Simulation summary

In₂Al₂As₃Sb (space group R3m); PET-OMat-S (machine-learned potential); Hill shear modulus 25.33 GPa; VRH Young's modulus 65.19 GPa; stiffness matrix element C11 86.43 GPa; stiffness matrix element C12 32.01 GPa; stiffness matrix element C13 30.20 GPa; stiffness matrix element C33 101.6 GPa
Hf2NbN (space group Cmmm); MACE-MPA-0 (machine-learned potential); heat of formation -0.8 eV/atom
Mo₂Ru₂CoIrSi₆ (space group Fmm2), applied [010]–[001] shear of +1.2%; PET-OMAD-S (machine-learned potential) (remark: without LO-TO splitting); maximum zone-center phonon frequency (no LO-TO splitting) 379 1/cm
ScSe (space group P6₃/mmc); r2SCAN (remark: without LO-TO splitting); maximum zone-center phonon frequency (no LO-TO splitting) 251 1/cm
MgPt₅As (space group P4/mmm); PBEsol+SOC; near-Fermi-level density of states (DOS, window half-width ≈ 0.2 eV) 0.462 states/eV per atom
LaPt₂Cu₂ (space group P4/mmm); vdW-DF3-opt2; minimum optical phonon frequency ω_min at the Γ point (imaginary modes negative) 41.30 1/cm
In3AlP2Sb2 (space group Cm); r2SCAN (remark: without LO-TO splitting); maximum zone-center phonon frequency (no LO-TO splitting) 346 1/cm
Sn₇S₂SeTe₄ (space group R3m), using the Ge₇S₂SeTe₄ cell parameters; SCAN; near-Fermi-level density of states (DOS, window half-width ≈ 0.4 eV) 0.191 states/eV per atom
Ca2AgCuAs2 (space group P-6m2); SevenNet-0 (machine-learned potential) (remark: without LO-TO splitting); maximum zone-center phonon frequency (no LO-TO splitting) 205 1/cm
Zr₂PdH₂ (space group I4/mmm); r2SCAN; volume 13 A^3/atom
LaYMo₂B₂N₂ (space group P4mm); HSE06; near-Fermi-level density of states (DOS, window half-width ≈ 0.2 eV) 0.160 states/eV per atom
LaAuO₂ (space group R-3m), at a pressure of 8 GPa; HSE06; calculated smallest valence-to-conduction band gap at the same k-point 3.698 eV
LiCuGa₂Se₄ (space group I-42m); WC; electron band mass 0.10 m₀
TlIn3H4S4 (space group P1); HSE06+D3(BJ); calculated smallest valence-to-conduction band gap at the same k-point 2.206 eV
Hg₂SeTe (space group R3m), biaxially strained by +4.5% in the (11-20) plane; PET-OMat-S (machine-learned potential); minimum optical phonon frequency ω_min at the Γ point (imaginary modes negative) 18.03 1/cm
MgCdGe₂P₄ (space group I-4); PBEsol+D3(BJ); electron band mass 0.13 m₀
CoPt₂Al₄ (space group R-3m), biaxially strained by -1.2% in the (0001) plane; r2SCAN; minimum optical phonon frequency ω_min at the Γ point (imaginary modes negative) 90.04 1/cm
BaIn₂P₂ (space group P6₃/mmc); PET-OMat-S (machine-learned potential) (remark: without LO-TO splitting); maximum zone-center phonon frequency (no LO-TO splitting) 265 1/cm
Rb₄Ta₃NbO₁₂ (space group Im-3m); PBEsol; B0 197 GPa
Cs₂Al₂SeS₃ (space group Pm); rev-vdW-DF2; electron band mass 0.35 m₀
SrCa₂Te₃ (space group P-3m1); r2SCAN; heat of formation -2.0 eV/atom
Sc₂O₃ (space group P6₃/mmc), using the In₂O₃ cell parameters; PBEsol (remark: without LO-TO splitting); maximum zone-center phonon frequency (no LO-TO splitting) 578 1/cm; vs expt.: unstrained Sc2O3 (Ia-3): highest zone-centre phonon = 669 cm⁻¹ (powder, Raman)
Ga4NSbPAs (space group I-4); r2SCAN; hole effective mass (harmonic mean over directions) 0.557 m₀; highest Γ-point phonon frequency of the simulation cell 518.7 1/cm; formation energy referenced to the I-42m phases of Ga₄NP₂As and Ga₄NSb₂As 15.51 meV per atom
Ba₂ScAgO₄ (space group P4/mmm); TASK; calculated bandgap energy 3.3 eV